Simulation summary

Compound & Space group & Case & experiment & Functional & Remark & Result \\
\hline
Pd$_{3}$Ni$_{13}$ & P$\bar{6}$m2, No. 187 & at 5 GPa & - & PET-OMat-S (machine-learned potential) & - & volume 11.4 Å³ per atom \\
YScIn$_{2}$N$_{4}$ & I$\bar{4}$m2, No. 119 & - & - & r²SCANh & - & calculated smallest direct gap 2.412 eV; median energy of the optical transitions 6.260 eV \\
Zr$_{4}$Pd$_{7}$Ge$_{6}$ & Im$\bar{3}$m, No. 229 & - & - & MACE-MPA-0 (machine-learned potential) & - & longitudinal speed of sound in a polycrystal 5.048 km/s; transverse speed of sound in a polycrystal 2.533 km/s; elastic Debye temperature 329.6 K \\
Ti$_{5}$TaRu$_{6}$ & Cmmm, No. 65 & -2% biaxial strain in the (100) plane & - & DFT (PBEsol) & - & volume 14.0 Å³ per atom \\
MoNb$_{9}$ & P4/mmm, No. 123 & - & - & SevenNet-l3i5 (machine-learned potential) & - & formation energy -0.02 eV per atom \\
Cr3S4 & R-3 & at 4 GPa & Cr3S4 (C2/m) at ambient pressure: volume 15.71 Å³/atom (diffraction) & mBEEF & - & volume 15.4 Å³ per atom \\
KYO2 & P63/mmc & - & - & mBJ & - & mean electron effective mass 1.01 electron masses \\
LiNi$_{2}$Al & P4/mmm, No. 123 & - & - & TM & doubtful: it includes the strain energy of another functional's geometry & formation energy -0.29 eV per atom \\